Computed values

- Ti2NbCo9 in Cmmm, uniaxial strain ε = +1.2% along [100]: r2SCAN meta-GGA cell volume per atom 11.4 Å³ per atom
- Pd2CoAl in P3m1, 2.5 GPa: EAM (force field) (remark: doubtful: it relaxed to a cell whose proportions differ from the given one's by over 8%) cell volume per atom 14.1 Å³ per atom
- Ge2CO2 in I-4m2, biaxially strained by +1% in the (001) plane: SevenNet-l3i5+D3(BJ) (machine-learned potential) (remark: doubtful: it relaxed to a cell whose proportions differ from the given one's by over 8%) cell volume per atom 13.5 Å³ per atom
- BiLaO3 in R3c, 5 GPa: CHGNet 0.3.0 (machine-learned potential) cell volume per atom 16.2 Å³ per atom
- magnesium germanium nitride in P2_1/c: RPBE cell volume per atom 13.2 Å³ per atom
- Ga8Te2Se3S3 in P3m1: DFT-LDA cell volume per atom 23.8 Å³ per atom
- C40 tungsten disilicide: MACE-MPA-0 (machine-learned potential) cell volume per atom 13.4 Å³ per atom; vs observed: WSi2 (I4/mmm): volume = 13.48 Å³/atom (diffraction)
- LaAgTi2O6 in P4/mmm: DFT (PBE) cell volume per atom 12.0 Å³ per atom
- HgZnTe2 in P-4m2, biaxially strained by -3% in the (110) plane: Stillinger-Weber (force field) cell volume per atom 30.2 Å³ per atom
- Sn2NS in P4/mmm: PET-MAD-S 1.6 (machine-learned potential) cell volume per atom 19.1 Å³ per atom
- zinc blende SnGe, biaxially strained by -1.5% in the (110) plane: DFT-LDA cell volume per atom 27.6 Å³ per atom
- PtCu3 in R-3m: DFT-LDA cell volume per atom 12.1 Å³ per atom